Simulation summary

r²SCAN+rVV10 predicts that Ge2S3 [R-3] (-1% uniaxial strain along [0001]) has an E_strain of 0.090 meV atom⁻¹ and a uniaxial stress (tension positive) of -0.109 GPa.

GGA-PBEsol predicts that BiAl2SbTe4 [P2/m] (3 GPa) has a computed bandgap energy of 0.00 eV.

PET-OMAD-S (machine-learned potential) predicts that ScKSe2 [R3m] has an enthalpy of formation of -1.51 eV atom⁻¹.

GGA-PBEsol gives InB5Sb6 [P3m1] an enthalpy of formation of 0.38 eV atom⁻¹.

HSE predicts that orthorhombic InS has a computed smallest direct gap of 2.332 eV. In experiments on it, the smallest direct gap is 2.58 eV (orthorhombic, single crystal, 10 K, optical absorption).

r²SCAN+D4 predicts that lithium hydride (LiH) [R3m] ((0001) in-plane biaxial strain of -1.5%) has a lowest ω_opt(Γ) (< 0 if imaginary) of 220.7 1/cm, an average high-frequency dielectric constant of 3.781, a directionally averaged long-wavelength refractive index of 1.945 and a Δn (ne − no) of 0.026. Experiment gives unstrained LiH (Fm-3m) an electronic permittivity of 3.6 (table mostly at 300 K) and a refractive index of 1.9847 (at 589.2 nm, 298 K, prism refraction).

GGA-PBEsol gives bismuth niobium oxide (BiNbO4) [I41/a] (remark: without LO-TO splitting) a highest optical phonon frequency at Γ of 769 1/cm. Experiment gives BiNbO4 (Pnna) a highest zone-centre phonon of 894 cm⁻¹ (powder, Raman scattering at room temperature).

HSE03 gives MnPtNi2 [C2/m] a magnetization M of 1.54 Bohr magnetons per atom.

PET-MAD-S 1.6 (machine-learned potential) gives AlGa5P4As2 [P3m1] (remark: without LO-TO splitting) a highest optical phonon frequency at Γ of 467 1/cm.

HSE gives FePdPt2 [P4/mmm] (remark: without LO-TO splitting) a highest optical phonon frequency at Γ of 221 1/cm.

GGA-PBEsol gives intermetallic TiNiCuAl [F-43m] (under biaxial strain of +1% in the (001) plane, other dimensions fixed) a lowest ω_opt(Γ) (< 0 if imaginary) of 124.4 1/cm.

GW (G0W0 from HSE06) gives SnSr2SiO6 [P21] a computed bandgap energy of 5.55 eV.

rVV10 gives In2Sb2Te3Se3 [Pm] a highest zone-center phonon frequency of the computed cell of 174.3 1/cm and a formation energy referenced to the R3m phases of InSbTe3 and InSbSe3 of 13.45 meV atom⁻¹.

evGW0@PBEsol gives cesium rubidium lithium selenide (CsRbLi2Se2) [P4mm] (lattice fixed to that of CsRbLi2S2) a computed smallest direct gap of 4.183 eV.

PET-OMat-S (machine-learned potential) gives Ru2NiCu [R-3m] a bulk modulus B of 219 GPa.

HSE predicts that GeSi6C [P3m1] (+1% biaxial strain in the (0001) plane) has a lowest ω_opt(Γ) (< 0 if imaginary) of 68.10 1/cm.